formula & symmetry & theory & V/N [Å3/atom] & measured \\
\hline
KSn2Sb2 & C2/m & r²SCAN+rVV10 & 33 & - \\
Ge2Na2Se5 & No. 33 & r²SCAN+rVV10 & 26 & volume 26.54 Å³/atom (293 K, diffraction) \\
As4SbSc4Y & No. 87 & DFT (PBEsol) & 22 & - \\
IrLa4Ni3 & No. 6 & r2SCAN meta-GGA & 23 & - \\